Simulation summary

EAM (force field) run on Al3CuTi (P3m1, No. 156) finished: lowest optical phonon at the zone centre (negative if imaginary) = 90.50 cm⁻¹
r²SCAN run on AgHg2GaS4 (I-42m) finished: mean electron mass = 0.08 m_e
r²SCAN run on Ba2CuIr (R3m, No. 160), -1.5% biaxial strain in the (0001) plane (remark: doubtful) finished: mean Fermi velocity = 2.731 10⁵ m/s
HSE03 run on CdCu2O3 (Pmmn, No. 59) (remark: doubtful: a missing or small moment may come from starting with too little spin, or none) finished: calculated band gap = 0.0 eV
r²SCAN run on CuTi2V3 (R-3m, No. 166) finished: volume = 14 Å³/atom
PBEsol run on Nb2Pd (Fmmm), +0.5% biaxial strain in the (100) plane (remark: without LO-TO splitting) finished: top optical phonon = 228 cm-1
GFN1-xTB (tight binding) run on C5Si2Sn (I-4, No. 82) finished: volume = 10 Å³/atom
HSE06 run on hexagonal LiO, +1.6% biaxial strain in the (10-10) plane, other dimensions held finished: calculated band gap = 4.1 eV; vs measured: unstrained LiO (P63/mmc): optical gap = 3.0 eV (powder, 295 K, UV/Vis diffuse reflectance)
HSE06 run on NiTi2W (Immm, No. 71) finished: calculated band gap = 0.0 eV
PET-OMat-S (machine-learned potential) run on Al2Mn3Nb (P4/mmm, No. 123), on the lattice of HfAl2Mn3 (remark: doubtful: it relaxed to a cell whose proportions differ from the given one's by over 8%; without LO-TO splitting) finished: top optical phonon = 298 cm-1
r2SCAN+D4 run on AlGa3O8Zn2 (R-3m, No. 166) (remark: doubtful) finished: hole mass (harmonic mean over directions) = 1.810 m_e
PBEsol run on InO2SY (P4mm, No. 99) finished: elastic constant C33 = 165.0 GPa, elastic constant C44 = 21.47 GPa, Poisson's ratio (Hill average) = 0.325, longitudinal speed of sound in a polycrystal = 5.363 km/s, transverse speed of sound in a polycrystal = 2.730 km/s, elastic Debye temperature = 351.3 K
PBEsol run on Al3AsP2 (I-4m2, No. 119) finished: hole mass (harmonic mean over directions) = 0.306 m_e, shear modulus (Hill average) = 43.55 GPa, Young's modulus (Hill average) = 111.0 GPa, elastic constant C11 = 149.0 GPa, elastic constant C12 = 34.87 GPa
LDA run on RuNi2Al3 (P-3m1) finished: volume = 12 Å³/atom
r²SCAN run on KRhSe2 (P-3m1, No. 164) finished: hole mass (harmonic mean over directions) = 1.415 m_e
PBEsol run on As2BaHfO8 (C2/m, No. 12) (remark: doubtful) finished: hole mass (harmonic mean over directions) = 3.399 m_e